First-principles data

[GGA-PBEsol] CsCu2Br3 (Cmcm): cell parameter a = 10.39 Å, unit-cell parameter b = 12.76 Å, unit-cell parameter c = 5.240 Å, D_calc = 4.782 g/cc, mean NN distance = 2.618 Å; vs expt.: a = 9.871, b = 12.348, c = 5.813 Å (diffraction, on the paper's own axes)